A15 Ta3Au (Pm-3n, No. 223) by r2SCAN+SOC → atomic volume 17.6 Å^3/atom; vs expt.: volume = 17.78 Å³/atom (diffraction)
Hf2ZrSSe5 (Cm, No. 8), -2% (001) biaxial strain by r2SCAN+D3(BJ) → atomic volume 24.1 Å^3/atom
GaAlB2P4 (Amm2, No. 38) by rSCAN → hole effective mass (harmonic mean over directions) 0.276 m_0
SrMg4SO4 (C2/m, No. 12) by r²SCAN → average distance between S and its 6 nearest neighbours 2.520 Å, average distance between O and its 6 nearest neighbours 2.312 Å
LuTi2Al4 (I4/mmm, No. 139) by OFR2 → density of states within about 0.4 eV of the Fermi energy 0.872 states/eV per atom
W2Ge3 (I4/mmm) by r²SCAN → c-axis resistivity–mean free path product 15.56 10⁻¹⁶ Ω m²
Ag2ScAlO4 (P-6m2, No. 187), SL with (m, n) = (2, 2) by GGA-PBEsol → enthalpy of formation -2.15 eV atom⁻¹
TaPdCu (P-6m2, No. 187) by GGA-PBEsol (remark: without LO-TO splitting) → highest optical phonon frequency at Γ 259 cm⁻¹
ZnMoO4 (P2/c) by GGA-PBEsol → calculated minimum direct energy gap 2.186 eV; vs expt.: band gap = 3.22 eV (wolframite)
TaNb3Ru2 (Amm2) by GGA-PBEsol → enthalpy of formation -0.20 eV atom⁻¹
Sc3Pd2Mg (P4/mmm, No. 123) by r²SCAN → atomic volume 19.5 Å^3/atom
Ba2Ca2P2O (I4/mmm) by r²SCAN → calculated minimum direct energy gap 0.836 eV
LaAgZnSb2 (P3m1) by SOGGA → enthalpy of formation -0.48 eV atom⁻¹
NbMo4Pt2Cu (P-4m2, No. 115) by MACE-MPA-0 (machine-learned potential) → elastic constant C44 31.95 GPa, Poisson's ratio (Hill) 0.395, polycrystalline P-wave velocity 4.889 km s⁻¹, polycrystalline shear wave velocity 2.039 km s⁻¹, ΘD (elastic) 274.2 K
LiTiIrSn (F-43m, No. 216) by r²SCAN → mass density 9.832 g/cm³, mean distance to the closest neighbouring atom 2.717 Å, cell length a 6.275 Å, average distance from the Ti site to its 8 nearest neighbors 2.717 Å
Mg2CdZnTe4 (Pmm2, No. 25) by r²SCAN → effective mass of electrons 0.16 m_0
WRuIr2 (Cmcm, No. 63) by GGA-PBEsol → enthalpy of formation -0.35 eV atom⁻¹
InAl3N4 (R3m, No. 160), +2.4% (0001) biaxial strain by CHGNet 0.3.0 (machine-learned potential) → atomic volume 12.3 Å^3/atom
ErScO2 (R-3m) by PET-OMat-S (machine-learned potential) → atomic volume 16.5 Å^3/atom
ZnPtPd2 (P4/mmm, No. 123) by GGA-PBEsol → atomic volume 14.3 Å^3/atom
Ba3Mg2Cu2P4 (P-3m1, No. 164), in the Ba3Mg2Cu2As4 lattice by GW (G0W0 from r2SCAN) → calculated minimum direct energy gap 1.229 eV
CaBiO2Cl (P21/m) by PBEsol+D3(BJ) → enthalpy of formation -2.18 eV atom⁻¹
In2AlP2As (P3m1, No. 156) by N12 (remark: doubtful) → static relative permittivity 12.2
PbSiCSn (P3m1) by SCAN+rVV10 → density of states within about 0.2 eV of the Fermi energy 0.297 states/eV per atom, average electron speed at the Fermi level 8.136 10⁵ m/s
Ti2AgPdGa2 (P-6m2, No. 187) by GGA-PBEsol → calculated band gap Eg 0.00 eV
InAl2PAs2 (Imm2, No. 44) by r²SCAN → largest Al–ligand distance in the first coordination shell 2.464 Å
Fe3Co4Ge (P4/mmm, No. 123), at a pressure of 8 GPa by SevenNet-l3i5 (machine-learned potential) → min. optical phonon freq. at Γ (imag. as negative) -90.94 cm⁻¹
PbZn2CdSe2Te2 (Cm) by B1WC → calculated band gap Eg 1.65 eV
Ca6HfS8 (Fm-3m, No. 225) by MACE-MPA-0 (machine-learned potential) → bulk modulus B 51 GPa
In2PbI6 (R3, No. 146) by r²SCAN → atomic volume 43.0 Å^3/atom
AlB2N3 (Cm), at 4 GPa by r2SCAN+rVV10 → cell length a 5.654 Å, b 2.620 Å, c lattice constant 6.949 Å, mass density 2.984 g/cm³, mean distance to the closest neighbouring atom 1.530 Å, shortest B nearest-neighbour distance 1.469 Å
Co2NiAl3 (C2/m, No. 12) by DFT-LDA (remark: without LO-TO splitting) → highest optical phonon frequency at Γ 418 cm⁻¹